[DFT-PBE] L21 TiCo2Mn: computed band gap = 0.00 eV
[DFT (LDA)] Ge3Si (C2/m, #12), uniaxial [001] strain of +2%: energy relative to the unstrained structure = 3.682 meV per atom, applied uniaxial stress (σ > 0 for tension) = 2.740 GPa
[GFN1-xTB (tight binding)] In3AlGa2N6 (P31m), -1.5% uniaxial strain along [0001]: energy relative to the unstrained structure = 1.349 meV per atom, applied uniaxial stress (σ > 0 for tension) = -1.911 GPa
[DFT-PBEsol] D022 TiAl3 (I4/mmm, #139), under an applied pressure of 6 GPa: wavenumber of the lowest-lying optical phonon at the Brillouin zone centre (negative if imaginary) = 218.9 cm⁻¹
[LAK] LiAlH4 (I4_1/a, #88), uniaxial [001] strain of -1%: me* = 0.56 m0
[rev-vdW-DF2] PdHf2 (Fm-3m, #225): mean atomic volume = 21.8 Å^3/atom; vs measured: PdHf2 (I4/mmm): volume = 19.48 Å³/atom (diffraction)
[HSE06@PBE] Lu2S3 (R-3c, #167): computed minimum direct band gap = 3.945 eV
[PET-OMat-S (machine-learned potential)] YCo2Si2 (I4/mmm): mean atomic volume = 14.6 Å^3/atom
[DFT-r2SCAN] Ni2Pd4Ge2Si (Pm, #6) (remark: doubtful: it includes the strain energy of another functional's geometry): heat of formation = -0.47 eV atom⁻¹
[PET-MAD-S 1.6 (machine-learned potential)] SiGe5N8 (Pm, #6): mean atomic volume = 12.0 Å^3/atom
[PBE+D3(BJ)] Sb2Sr2CaFe2O8 (I4/mmm, #139): DOS near EF (about ±0.4 eV) = 0.295 states/eV per atom, spin polarization near the Fermi level = -50.38 %, maximum local spin moment = 2.160 μB
[PBE+U] NaCrSSe (R3m, #160): maximum local spin moment = 3.106 μB
[MACE-MPA-0 (machine-learned potential)] CsSnI2Br (Imma), C2/m order: GH = 8.06 GPa, Young's modulus (Voigt–Reuss–Hill average) = 21.02 GPa, highest Γ-point phonon frequency of the simulation cell = 136.3 cm⁻¹, energy relative to the P4/mmm ordering = 3.815 meV per atom, VRH Poisson's ratio = 0.305, polycrystalline longitudinal elastic wave velocity vl = 2.622 km/s
[DFT-PBEsol] rock-salt CdS (Fm-3m) (remark: doubtful: the gap is so narrow that the bands may be crossed or inverted): computed band gap = 0.12 eV; vs measured: CdS (phase not stated): band gap = 2.4 eV (direct, bulk)
[BLYP+U] Cu4Sc3GaO8 (P-3m1, #164): me* = 0.58 m0
[SCAN] Mg2AsI (R3m), -1.5% uniaxial strain along [11-20]: energy relative to the unstrained structure = 0.999 meV per atom, applied uniaxial stress (σ > 0 for tension) = -0.665 GPa
[DFT-r2SCAN] Cs2NaBiCl6 (P4/mmm, #123), under an applied pressure of 8 GPa: lattice constant a = 7.133 Å, lattice parameter c = 5.138 Å, crystal density = 4.514 g/cm³, mean nearest-neighbor separation = 2.719 Å, mean distance between the bismuth site and the 6 closest atoms = 2.572 Å
[AM05] KMgSb (P4/nmm) (remark: without LO-TO splitting): highest-frequency Γ mode without LO–TO splitting = 270 cm⁻¹
[DFT-r2SCAN] La3Ti2AlO9 (P4/mmm), +2% biaxial strain in the (100) plane: DOS near EF (about ±0.4 eV) = 0.334 states/eV per atom, energy relative to the unstrained structure = 11.24 meV per atom, average in-plane stress (tensile positive) = 7.248 GPa
[DFT-PBE] Sc2Nb2AuAg (P-1, #2), P-1 ordering: computed band gap = 0.00 eV
[DFT-PBE] VWO5 (I4mm, #107): net magnetization = 0.04 μ_B/atom
[MACE-MPA-0 (machine-learned potential)] Na2O (Pn-3m, #224): heat of formation = -1.05 eV atom⁻¹; vs measured: Na2O (Fm-3m): formation enthalpy = -414.22 kJ/mol (298.15 K)
[DFT-PBEsol] InGaP2 (P3m1, #156), uniaxial [11-20] strain of +3%: strain averaged over the two transverse directions = -0.754 %
[HSE06@PBE] AgTaO3 (Pm-3m, #221), -3% equibiaxial strain in (001): computed minimum direct band gap = 3.959 eV
[GFN1-xTB (tight binding)] Mo2CoS4 (C2/m, #12), +1.5% equibiaxial strain in (001), other strain components zero: DOS near EF (about ±0.2 eV) = 0.826 states/eV per atom, energy relative to the unstrained structure = 5.188 meV per atom, average in-plane stress (tensile positive) = 2.807 GPa
[DFT-PBEsol] CuSbS2 (Pnma, #62), uniaxial [001] strain of +0.5%: energy relative to the unstrained structure = 0.085 meV per atom, applied uniaxial stress (σ > 0 for tension) = 0.358 GPa
[DFT-PBEsol] Cs2AuBiBr6 (P4/mmm), at 3 GPa (remark: doubtful): DOS near EF (about ±0.2 eV) = 0.151 states/eV per atom
[DFT-PBE] TiHfCN (R3m, #160), uniaxial [11-20] strain of -1%: DOS near EF (about ±0.2 eV) = 0.309 states/eV per atom, mean magnitude of the group velocity on the Fermi surface = 6.458 10⁵ m/s, energy relative to the unstrained structure = 1.552 meV per atom, applied uniaxial stress (σ > 0 for tension) = -4.497 GPa
[PET-MAD-S 1.6 (machine-learned potential)] CuInSe2 (P-4m2), at 1.5 GPa: mean atomic volume = 24.0 Å^3/atom; vs measured: CuInSe2 (I-42d) at ambient pressure: volume = 24.29 Å³/atom (diffraction)
[GFN1-xTB (tight binding)] Co3NiSi4 (R3, #146), -3% equibiaxial strain in (0001): energy relative to the unstrained structure = 15.90 meV per atom, average in-plane stress (tensile positive) = -7.280 GPa
[GFN1-xTB (tight binding)] WZ InAs: C44 = 11.23 GPa, VRH Poisson's ratio = 0.373, empirically estimated Vickers hardness = 2.213 GPa, polycrystalline longitudinal elastic wave velocity vl = 3.599 km/s, polycrystalline shear wave velocity = 1.617 km/s, Debye characteristic temperature from elastic data = 178.6 K; vs measured: InAs (F-43m): Poisson's ratio = 0.3, longitudinal speed of sound = 4.28 km/s, transverse speed of sound = 2.35 km/s; InAs (zinc blende, F-43m): microindentation hardness = 330 kgf/mm² (20 g load, PMT-3 microhardness tester); InAs (zincblende, F-43m): Debye temperature = 251 K (0 K, from elastic constants)
[DFT-PBEsol] orthorhombic LaTiO3 (Pnma, #62), -1.5% equibiaxial strain in (001): mean atomic volume = 11.9 Å^3/atom; vs measured: unstrained LaTiO3 (Pnma): volume = 12.52 Å³/atom (diffraction)